revPBE0 predicts that chalcopyrite CuBS$_{2}$ has a calculated maximum bandgap in the neighbourhood of the Fermi energy of 3.519 eV and a calculated highest occupied to lowest unoccupied eigenvalue gap of 3.519 eV. In experiments on CuBS2 (I-42d), the optical gap is 3.61 eV (at an unstated temperature, by diffuse reflectance, on a powder). DD-PBE0 predicts that Zn$_{3}$SSe$_{2}$ [P3m1] has a calculated maximum bandgap in the neighbourhood of the Fermi energy of 2.593 eV and a calculated highest occupied to lowest unoccupied eigenvalue gap of 2.593 eV.